DFT results

We ran DFT (r2SCAN) on TaNb4N5 in R-3m (at 1.5 GPa) and found that its cell length a is 3.116 Å, its length of lattice vector c is 38.12 Å, its density is 9.679 g cm⁻³, its avg. NN distance rNN is 2.192 Å, its shortest Ta–neighbor distance in the first coordination shell is 2.171 Å and its maximum first-shell bond length around tantalum is 2.171 Å. We ran DFT (PBEsol) on TiCo4Ge3 in #139 (+2.4% (001) biaxial strain) and found that its cell length a is 4.177 Å, its length of lattice vector c is 11.13 Å, its density is 8.573 g cm⁻³, its avg. NN distance rNN is 2.481 Å, its shortest Ti–neighbor distance in the first coordination shell is 2.520 Å and its maximum first-shell bond length around titanium is 2.954 Å. When SnGe5 in P21/m (+1.5% biaxial strain in the (001) plane) is calculated with DFT (r2SCAN), the cell length a is 7.261 Å, the b-axis lattice constant is 4.183 Å, the length of lattice vector c is 10.02 Å, the density is 5.260 g cm⁻³, the avg. NN distance rNN is 2.503 Å and the shortest Sn–neighbor distance in the first coordination shell is 2.619 Å. When Hg3AsI3 in #6 is calculated with DFT (r2SCAN), the cell length a is 7.511 Å, the b-axis lattice constant is 4.691 Å, the length of lattice vector c is 7.514 Å, the density is 6.670 g cm⁻³, the avg. NN distance rNN is 2.696 Å and the angle β between the conventional lattice vectors a and c is 96.17 °. When V5Co in #65 (+0.75% (001) biaxial strain) is calculated with DFT (r2SCAN), the cell length a is 2.970 Å, the b-axis lattice constant is 12.44 Å, the length of lattice vector c is 4.115 Å, the density is 6.854 g cm⁻³, the avg. NN distance rNN is 2.526 Å and the shortest Co–neighbor distance in the first coordination shell is 2.515 Å. When Ta5Cr2 in #166 (+0.75% (0001) biaxial strain) is calculated with DFT (r2SCAN), the cell length a is 4.562 Å, the length of lattice vector c is 18.99 Å, the density is 14.68 g cm⁻³, the avg. NN distance rNN is 2.617 Å, the shortest Ta–neighbor distance in the first coordination shell is 2.584 Å and the maximum first-shell bond length around tantalum is 3.215 Å. When LaNi3PtGa6 in #38 is calculated with DFT (r2SCAN), the cell length a is 3.989 Å, the b-axis lattice constant is 7.047 Å, the length of lattice vector c is 12.18 Å, the density is 9.007 g cm⁻³ and the avg. NN distance rNN is 2.518 Å. We ran DFT (r2SCAN) on LaBiS in #129 (-2.4% (001) biaxial strain) and found that its cell length a is 4.194 Å, its length of lattice vector c is 9.234 Å, its density is 7.768 g cm⁻³, its avg. NN distance rNN is 2.927 Å, its shortest Bi–neighbor distance in the first coordination shell is 2.966 Å and its maximum first-shell bond length around bismuth is 2.966 Å. We ran DFT (r2SCAN) on K3Mg2F7 in #139 (-3% (001) biaxial strain) and found that its cell length a is 3.841 Å, its length of lattice vector c is 21.43 Å, its density is 3.139 g cm⁻³, its avg. NN distance rNN is 2.134 Å, its shortest K–neighbor distance in the first coordination shell is 2.651 Å and its maximum first-shell bond length around potassium is 2.789 Å. We ran DFT (r2SCAN) on HfTi2C2 in #156 (at 2.5 gigapascals) and found that its cell length a is 3.132 Å, its length of lattice vector c is 15.44 Å, its density is 7.552 g cm⁻³, its avg. NN distance rNN is 2.134 Å, its shortest Hf–neighbor distance in the first coordination shell is 2.174 Å and its maximum first-shell bond length around hafnium is 2.306 Å. When WMo3S7Te in #6 is calculated with r²SCAN+rVV10, the cell length a is 5.554 Å, the b-axis lattice constant is 3.221 Å, the length of lattice vector c is 12.80 Å, the density is 5.973 g cm⁻³, the avg. NN distance rNN is 2.428 Å and the angle β between the conventional lattice vectors a and c is 90.11 °. We ran DFT (r2SCAN) on CdSb2 in #98 and found that its cell length a is 8.712 Å, its length of lattice vector c is 5.076 Å, its density is 6.136 g cm⁻³, its avg. NN distance rNN is 2.865 Å and its minimum distance from Cd to any other atom is 2.918 Å. When In3Al4As4Bi3 in #160 (at 4 gigapascals) is calculated with DFT (r2SCAN), the cell length a is 4.244 Å, the length of lattice vector c is 73.35 Å, the density is 6.003 g cm⁻³, the avg. NN distance rNN is 2.547 Å, the shortest In–neighbor distance in the first coordination shell is 2.595 Å and the maximum first-shell bond length around indium is 2.847 Å. When Ga3PAsSb in #156 (under uniaxial strain of +1% in the [0001] direction) is calculated with DFT (r2SCAN), the cell length a is 4.062 Å, the length of lattice vector c is 40.33 Å, the density is 5.033 g cm⁻³, the avg. NN distance rNN is 2.449 Å, the shortest Ga–neighbor distance in the first coordination shell is 2.364 Å and the maximum first-shell bond length around gallium is 2.671 Å. When Sc5MnPd4 in #123 (ferromagnetic order) is calculated with DFT (PBEsol), the cell length a is 3.213 Å, the length of lattice vector c is 16.46 Å, the density is 6.895 g cm⁻³ and the avg. NN distance rNN is 2.785 Å. When Cu4ZnCdSn2S8 in #5 is calculated with hybrid DFT (HSE06), the cell length a is 7.772 Å, the b-axis lattice constant is 11.04 Å, the length of lattice vector c is 7.783 Å, the density is 4.603 g cm⁻³, the avg. NN distance rNN is 2.357 Å and the angle β between the conventional lattice vectors a and c is 90.01 °. When Sc2CuInO5 in #156 (at 9 gigapascals) is calculated with DFT (r2SCAN), the cell length a is 3.220 Å, the length of lattice vector c is 11.29 Å, the density is 5.704 g cm⁻³, the avg. NN distance rNN is 2.072 Å, the shortest O–neighbor distance in the first coordination shell is 1.949 Å and the maximum first-shell bond length around oxygen is 2.382 Å. When Nb2Co2SiGe in #115 is calculated with hybrid DFT (HSE06), the cell length a is 3.960 Å, the length of lattice vector c is 5.600 Å, the density is 7.648 g cm⁻³, the avg. NN distance rNN is 2.420 Å, the shortest Co–neighbor distance in the first coordination shell is 2.409 Å and the maximum first-shell bond length around cobalt is 2.440 Å. We ran DFT (r2SCAN) on α-AgSbS2 in C2/c (-1.2% biaxial strain in the (100) plane) and found that its cell length a is 12.93 Å, its b-axis lattice constant is 4.559 Å, its length of lattice vector c is 13.10 Å, its density is 5.107 g cm⁻³, its avg. NN distance rNN is 2.456 Å and its shortest S–neighbor distance in the first coordination shell is 2.387 Å. In the lab, AgSbS2 (C2/c) shows a = 12.859, c = 13.227 Å (295 K, powder XRD, on the paper's own axes). In the lab, unstrained AgSbS2 (miargyrite, C2/c) shows a density of 5.25 g/cm³ (specific gravity of mineral). When eriochalcite (H4CuO2Cl2) (at 7.5 gigapascals) is calculated with r²SCAN+D3(BJ), the cell length a is 7.633 Å, the b-axis lattice constant is 3.436 Å, the length of lattice vector c is 6.769 Å, the density is 3.189 g cm⁻³, the avg. NN distance rNN is 1.304 Å and the shortest Cl–neighbor distance in the first coordination shell is 1.980 Å. Experiment gives H4CuO2Cl2 (orthorhombic, Pmna) at ambient pressure a density of 2.51 g/cm³ (298 K). Experiment gives H4CuO2Cl2 (Pmna) a = 8.056, b = 3.728, c = 7.395 Å (diffraction, on the paper's own axes). We ran DFT (r2SCAN) on Co3AsO8 in #166 and found that its cell length a is 5.596 Å, its length of lattice vector c is 13.70 Å, its density is 5.092 g cm⁻³, its avg. NN distance rNN is 1.850 Å, its shortest O–neighbor distance in the first coordination shell is 1.841 Å and its maximum first-shell bond length around oxygen is 1.898 Å. When ScInS2 in R3m is calculated with hybrid DFT (HSE06), the cell length a is 3.733 Å, the length of lattice vector c is 22.62 Å, the density is 4.086 g cm⁻³, the avg. NN distance rNN is 2.723 Å, the shortest In–neighbor distance in the first coordination shell is 3.127 Å and the maximum first-shell bond length around indium is 3.225 Å. When Li6TaBiO8 in #42 is calculated with hybrid DFT (HSE06), the cell length a is 12.02 Å, the b-axis lattice constant is 12.14 Å, the length of lattice vector c is 8.535 Å, the density is 5.967 g cm⁻³, the avg. NN distance rNN is 1.982 Å and the shortest Bi–neighbor distance in the first coordination shell is 2.008 Å. We ran DFT (r2SCAN) on Ti2NbCo6Ni3 in R3m (-1% biaxial strain in the (11-20) plane) and found that its cell length a is 5.047 Å, its length of lattice vector c is 18.25 Å, its density is 8.807 g cm⁻³, its avg. NN distance rNN is 2.429 Å, its shortest Ti–neighbor distance in the first coordination shell is 2.461 Å and its maximum first-shell bond length around titanium is 2.585 Å.